PBEsol run on FeNiSn2 [P6/mmm] finished: volume = 17.0 Å³ per atom
PET-MAD-S 1.6 (machine-learned potential) run on Ga6PAs2Sb3 [Pm] finished: volume = 25.3 Å³ per atom
r²SCAN+D3(BJ) run on Ge3Se2S4 [P-1] finished: volume = 20.7 Å³ per atom
WC run on hexagonal diamond Sn, started as P63/mmc finished: volume = 34.8 Å³ per atom [expt.: Sn (I41/amd): volume = 27.06 Å³/atom (298 K, diffraction)]
PET-OMat-S (machine-learned potential) run on W3MoO12 [P4mm], +1% biaxial strain in the (001) plane finished: volume = 14.5 Å³ per atom
PBE run on NbTaV2O8 [Pmmm] finished: volume = 11.2 Å³ per atom
PBEsol run on Ti3InN [Pm-3m], +2.25% uniaxial strain along [110] finished: volume = 14.4 Å³ per atom
PBE run on YScSi2O7 [C2], +1.5% biaxial strain in the (001) plane finished: volume = 12.7 Å³ per atom
LDA run on ordered Ga0.5Al0.5N [R3m] finished: volume = 10.7 Å³ per atom
MACE-MPA-0+D3(BJ) (machine-learned potential) run on BaSrSb4O12 [P2/m] finished: volume = 15.3 Å³ per atom
PBEsol run on Ba3HfSn2O9 [P4/mmm] finished: volume = 14.1 Å³ per atom
PBEsol run on Ce3In [Pm-3m] finished: volume = 25.9 Å³ per atom